First-principles data

1. Li2CO3 (space group C222_1): HSE06 theoretical bandgap 7.46 eV [expt.: Li2CO3 (C2/c): optical gap = 7.5 eV (roughly, between 7.1 and 7.6 eV by the onset's assumed shape, at 295 K, by reflection electron energy loss spectroscopy)]
2. KZnBi (space group P-6m2): LDA theoretical bandgap 0.00 eV
3. ordered Ga0.5Al0.5Te (space group Cm): r2SCAN+rVV10 theoretical bandgap 1.28 eV
4. DyWO4Cl (space group C2/m): r2SCAN+rVV10 (remark: 4f levels left out) theoretical bandgap 3.58 eV
5. OsB5 (space group P6/mmm): r2SCAN theoretical bandgap 0.00 eV
6. MnPtBe (space group P6_3/mmc): r2SCAN theoretical bandgap 0.00 eV
7. HgGa2Te4 (space group I-42m): HSE06 theoretical bandgap 0.00 eV
8. Ba2PbHfO6 (space group Fm-3m): HSE06 theoretical bandgap 4.03 eV
9. BaPt2Ge2 (space group I4/mmm): r2SCAN theoretical bandgap 0.00 eV
10. Ti2Ta3SiC4 (space group P6_3/mmc): PBE theoretical bandgap 0.00 eV
11. LiTaS2 (space group R3m): HSE06 theoretical bandgap 1.20 eV
12. CsLaO2 (space group P-3m1): HSE06 theoretical bandgap 2.73 eV
13. K2MgCl4 (space group I4/mmm): DD-RSH-CAM theoretical bandgap 8.73 eV
14. Tl2AuInS4 (space group I4/mcm): HSEsol theoretical bandgap 0.58 eV
15. ordered Ba0.2Sr0.8S (space group R-3m): r2SCANh theoretical bandgap 3.32 eV
16. Fe9Co7 (space group Pm-3m): r2SCAN theoretical bandgap 0.00 eV
17. O3-NaRhO2 (space group R-3m): r2SCAN theoretical bandgap 1.72 eV [expt.: band gap = 1.8 eV (298 K, UV-vis diffuse reflectance)]
18. monoclinic Sc2O3: HSE06 theoretical bandgap 5.23 eV [expt.: Sc2O3 (Ia-3): band gap = 5.7 eV]
19. Cs4Au6S5 (space group P31m): PBE theoretical bandgap 2.35 eV
20. TlCaZrF7 (space group Cmcm): DD-r2SCANH with spin-orbit coupling theoretical bandgap 8.47 eV
21. Sr2BiFeO6 (space group Fm-3m): r2SCANh theoretical bandgap 1.37 eV
22. Na2ZnGeO4 (space group Pc): HSE06 theoretical bandgap 4.56 eV
23. YMgB6 (space group Cmmm): r2SCAN theoretical bandgap 0.00 eV
24. Si3ON3H (space group P2_1): r2SCAN theoretical bandgap 6.13 eV
25. Rb2Ag2SnTe4 (space group Fmm2): HSE06 theoretical bandgap 1.27 eV
26. ordered ZrI0.5Br1.5 (space group P2_1/m): HSE06 theoretical bandgap 0.81 eV
27. M'-GdTaO4: r2SCAN theoretical bandgap 4.50 eV
28. Cu2HgSnTe4 (space group I-42m): HSE06 theoretical bandgap 0.39 eV
29. Th2Ge (space group I4/mcm): r2SCAN theoretical bandgap 0.00 eV
30. MgGa2Se4 (space group I-4): DD-r2SCANH with spin-orbit coupling theoretical bandgap 3.34 eV [expt.: band gap = 2.96 eV (defect chalcopyrite-like, tetragonal, powder, 300 K, UV-Vis-NIR diffuse reflectance)]
31. CsKAgSb (space group Ama2): HSE06 with spin-orbit coupling theoretical bandgap 1.79 eV
32. Sc4Ir7Si6 (space group Im-3m): PBEsol theoretical bandgap 0.00 eV